{"compound": "β-B2O3", "space_group": "Cmc21", "method": "r2SCAN", "average volume per atom [A^3/atom]": 7, "measured": "B2O3 (P3121): volume 9.05 Å³/atom (diffraction)"}
{"compound": "manganostibite (Mn₇SbO₈(AsO₄))", "method": "r²SCAN+U", "remark": "the magnetic order is undecided", "magnetic moment per atom [μ_B/atom]": 0.2}
{"compound": "Ge1 O4 Sn1 (010)", "space_group": "Cmmm, #65", "method": "r²SCAN+rVV10", "surface energy per unit area [J m-2]": 1.6}
{"compound": "Na6Sr18CdRu5O36", "space_group": "P-3", "method": "HSE06", "computed VBM–CBM gap [eV]": 0.0}